Compound, Symmetry, Case, measured, Functional, Remark, Result
GeSi4C4Sn, Imm2, (001) plane strained biaxially by +2%, -, DFT-PBE, -, longest distance from Si to its first shell of neighbours 1.967 Å; strain normal to the (001) plane -1.338 %
AgBr, F-43m, +1% biaxial strain in the (001) plane, unstrained AgBr (Fm-3m): volume = 24.04 Å³/atom (diffraction), DFT-PBE, -, volume 31.5 Å³/atom
Pb2TeS, Ima2, -, -, optB88-vdW, doubtful, density of states within about 0.2 eV of the Fermi level 0.136 states/eV per atom
SnC2O6, C222, -, -, DFT-PBEsol, -, hole mass (harmonic mean over directions) 2.292 m_e
wurtzite AlN, P63mc, -, bulk modulus = 207.9 GPa (hexagonal), PW91, -, bulk modulus 196 GPa
GeSe, -, "sheet, +0.8% uniaxial strain along a shortest lattice vector", -, WC, -, hole mass (harmonic mean over directions) 0.114 m_e
LiBGeO4, I-4, "[110], [001] shear strain component = +1.5%", -, MACE-MPA-0+D3(BJ) (machine-learned potential), -, energy relative to the unstrained cell 0.512 meV/atom; shear stress 1.078 GPa
PtNiGeSi, Pm, (001) plane strained biaxially by +1.5%, -, DFT-PBEsol, -, calculated band gap 0.00 eV
half-Heusler HfNiSi, -, -, -, PET-OMat-S (machine-learned potential), -, lowest optical phonon at the zone centre (negative if imaginary) 241.6 cm⁻¹
MnAl3, Pm-3m, -, -, DFT-PBEsol, -, magnetic moment 0.49 μB/atom
ScPSe2Te2, P-6m2, -, -, rev-vdW-DF2, -, density of states within about 0.2 eV of the Fermi level 0.719 states/eV per atom
GaAl3N4, P-43m, 16 GPa, "GaAl3N4 (alloy, P63mc): band gap = 5.2 eV (film, doped, 295 K, photoluminescence)", DFT-HSE06, -, calculated band gap 4.72 eV
Zr2Ti3N5, I4/mmm, (001) plane strained biaxially by -0.75%, -, DFT-PBE, -, "density of states within about 0.2 eV of the Fermi level 0.420 states/eV per atom; energy relative to the unstrained cell 2.187 meV/atom; mean in-plane stress, positive in tension -4.657 GPa"
half-Heusler YPtBi, -, -, -, DFT-r2SCAN, -, shear modulus (Hill average) 45.94 GPa; Young's modulus (Hill average) 119.0 GPa; elastic constant C11 157.6 GPa; elastic constant C12 66.20 GPa; elastic constant C44 46.11 GPa; Poisson's ratio (Hill average) 0.295
GeSiN2O, P21, -1.5% biaxial strain in the (010) plane, -, DFT-PBEsol, -, "energy relative to the unstrained cell 4.715 meV/atom; mean in-plane stress, positive in tension -3.523 GPa"
MnCo3P4O16, Pm, -, -, PBE+U, -, largest spin moment on one atom 3.860 μB
SiGe, P3m1, "[1-100], [0001] shear strain component = +2.25%", "Si0.5Ge0.5 (alloy, amorphous): optical gap = 1.45 eV (film, hydrogenated a-Si,Ge:H, about 50 at.% Ge, glow discharge, Tauc plot)", HSE06@PBE, "doubtful: the k-points may have missed a band edge, or a crossing of bands", calculated band gap 0.81 eV
Pb2CdSn3Te6, P4/mmm, -1% uniaxial strain parallel to [110], -, MACE-MPA-0 (machine-learned potential), -, volume 32.8 Å³/atom
chalcopyrite CuGaSe2, -, -, "volume = 21.76 Å³/atom (293 K, diffraction)", CHGNet 0.3.0+D3(BJ) (machine-learned potential), -, volume 21.6 Å³/atom
CdZnSeTe, Pm, (001) plane strained biaxially by +2%, -, DFT-PBE, -, longest distance from Se to its first shell of neighbours 2.705 Å; strain normal to the (001) plane -1.696 %
Ge2AsP, -, "two-dimensional structure, biaxial strain ε_∥ = +4.5%", -, DFT-HSE06, doubtful, ionization potential 5.72 eV
SnSi5C6, Cm, -, -, DFT-PBEsol, -, electron effective mass 0.30 m_e
CaZrO3, Cm, -2.4% biaxial strain in the (010) plane, -, mBJ, -, calculated band gap 4.33 eV
B1 MgO, -, 6 GPa, "MgO (Fm-3m) at ambient pressure: band gap = 7.7 eV (direct, optical)", PBE0@PBE, -, calculated smallest direct gap 7.680 eV
PtIrAgCu, P3m1, -, -, DFT-PBE, -, "resistivity times mean free path, ρλ (mean over directions) 8.152 10⁻¹⁶ Ω m²; resistivity times mean free path, ρλ (in the basal plane) 6.901 10⁻¹⁶ Ω m²; resistivity times mean free path, ρλ (along c) 12.79 10⁻¹⁶ Ω m²"
CoPdGe2, Pmn21, +3% uniaxial strain parallel to [100], -, DFT-PBEsol, -, longest distance from Pd to its first shell of neighbours 2.939 Å; mean transverse strain -1.206 %
Cd7ZnS4Te4, R3m, +2% uniaxial strain along [0001], -, DFT-PBEsol, -, volume 28.7 Å³/atom
LiGa2, P6/mmm, -, -, PET-MAD-S 1.6 (machine-learned potential), -, shear modulus (Hill average) 27.07 GPa; Young's modulus (Hill average) 68.62 GPa; elastic constant C11 132.7 GPa; elastic constant C12 37.69 GPa; elastic constant C13 24.84 GPa; elastic constant C33 52.07 GPa
MoRu2Al, Fm-3m, fixed TaRu2Al cell, -, DFT-PBE, -, lowest optical phonon at the zone centre (negative if imaginary) 118.7 cm⁻¹
hexagonal CrSi2, -, -, smallest direct gap = 0.67 eV (optical absorption), GW (G0W0@PBE), -, calculated smallest direct gap 0.678 eV
MnTe, P63/mmc, at 2 GPa, "MnTe (NiAs type, P63/mmc) at ambient pressure: ordered moment = 5 μB (for Mn)", DFT (LDA), -, mean Fermi velocity 3.411 10⁵ m/s; largest spin moment on one atom 4.065 μB
rock-salt LiBr, Fm-3m, +3.6% shear strain between [001] and [110], unstrained LiBr (Fm-3m): band gap = 7.6 eV, GW (G0W0@PBE), -, calculated smallest direct gap 7.007 eV